r2SCAN meta-GGA gives monoclinic CsGeH3 in No. 11 an atomic volume of 21.9 Å3/atom.
DFT (PBE) predicts that cubic FeBe4Si in No. 216 has an atomic volume of 8.3 Å3/atom.
r2SCAN+rVV10 gives Cs2PaF7 in Pmmn an atomic volume of 21.8 Å3/atom. As measured, Cs2PaF7 (C2/c) has a volume of 18.07 Å³/atom (100 K, diffraction).
r2SCAN meta-GGA gives rhombohedral Ba3Lu2O6 in No. 167 an atomic volume of 17.3 Å3/atom.
r2SCANh predicts that double perovskite Sr2ZnWO6 in No. 14 has an atomic volume of 12.4 Å3/atom. Experimentally, it has a volume of 12.52 Å³/atom (diffraction).
r2SCAN+U gives alpha-quartz SiO2 an atomic volume of 12.6 Å3/atom. When it is measured, the volume is 12.58 Å³/atom (diffraction).
DFT (PBE) predicts that tetragonal V5Ga3 in No. 140 has an atomic volume of 14.0 Å3/atom.
r2SCAN meta-GGA predicts that cubic ScH3 in No. 225 has an atomic volume of 6.7 Å3/atom.
DFT (PBE) gives vacancy-ordered double perovskite Cs2ZrCl6 an atomic volume of 34.7 Å3/atom. Experiment gives it a volume of 31.31 Å³/atom (diffraction).
r2SCAN+rVV10 gives tetragonal TlAgMn2Te4 in No. 82 an atomic volume of 32.5 Å3/atom.
r2SCAN meta-GGA gives monoclinic Gd2NiSi2 in No. 12 an atomic volume of 19.3 Å3/atom.
r2SCAN meta-GGA predicts that cuprite Cu2O has an atomic volume of 12.8 Å3/atom. As measured, Cu2O (Pn-3m) has a volume of 12.97 Å³/atom (diffraction).
r2SCAN+U gives MnCrO4 in Pc an atomic volume of 10.2 Å3/atom. When MnCrO4 (Cmcm) is measured, the volume is 12.84 Å³/atom (298 K, diffraction).
DFT (PBE) predicts that tetragonal Ti2Co2GeSb in No. 122 has an atomic volume of 16.2 Å3/atom.
r2SCAN meta-GGA gives Cs2Rb2OCl2 in I4/mmm an atomic volume of 36.5 Å3/atom.
r2SCAN meta-GGA gives orthorhombic SrSn in No. 63 an atomic volume of 34.9 Å3/atom. In the lab, it shows a volume of 33.92 Å³/atom (diffraction).
HSE06 hybrid DFT gives orthorhombic Rb2PdPo2 in No. 71 an atomic volume of 38.3 Å3/atom.
r2SCAN meta-GGA gives orthorhombic K2Sr(O2)2 in No. 72 an atomic volume of 16.7 Å3/atom.
HSE06 hybrid DFT gives BiOF in Cccm an atomic volume of 36.4 Å3/atom. Experiment gives BiOF (P4/nmm) a volume of 14.66 Å³/atom (diffraction).
r2SCAN meta-GGA predicts that CsZnAsSe4 in I222 has an atomic volume of 35.2 Å3/atom.
r2SCAN+rVV10 gives tetragonal zircon BiVO4 an atomic volume of 14.2 Å3/atom. In the lab, it shows a volume of 14.63 Å³/atom (diffraction).
r2SCAN meta-GGA gives tetragonal WNi6Al in No. 123 an atomic volume of 11.3 Å3/atom.
r2SCAN meta-GGA predicts that orthorhombic Y2Ni2Hg in No. 65 has an atomic volume of 19.9 Å3/atom.
r2SCAN meta-GGA gives LiBO2 in Cmc21 an atomic volume of 9.5 Å3/atom. Measurements on LiBO2 (P21/c) find a volume of 9.26 Å³/atom (diffraction).
r2SCAN meta-GGA predicts that orthorhombic Fe5Se6 in No. 21 has an atomic volume of 23.9 Å3/atom.
PBE+D3 predicts that orthorhombic CNSeCl in No. 62 has an atomic volume of 22.4 Å3/atom.
r2SCAN+U gives orthorhombic Sr2FeO2(BO3) in No. 46 an atomic volume of 12.1 Å3/atom.
r2SCAN+rVV10 predicts that monoclinic CmBO3 in No. 14 has an atomic volume of 11.2 Å3/atom.
HSE06 hybrid DFT predicts that tetragonal AlTaO4 in No. 109 has an atomic volume of 10.3 Å3/atom. As measured, AlTaO4 (C2/m) has a volume of 11.73 Å³/atom (diffraction).
r2SCAN meta-GGA gives hexagonal Hg4OF6 in No. 186 an atomic volume of 14.3 Å3/atom. Experimentally, it has a volume of 14.19 Å³/atom (diffraction).
r2SCAN+rVV10 predicts that CrVP2S6 in C2 has an atomic volume of 19.5 Å3/atom.
DFT (PBEsol) predicts that Cs3OCl in I4/mcm has an atomic volume of 34.6 Å3/atom. Experimentally, Cs3OCl (Pnma) has a volume of 34.30 Å³/atom (diffraction).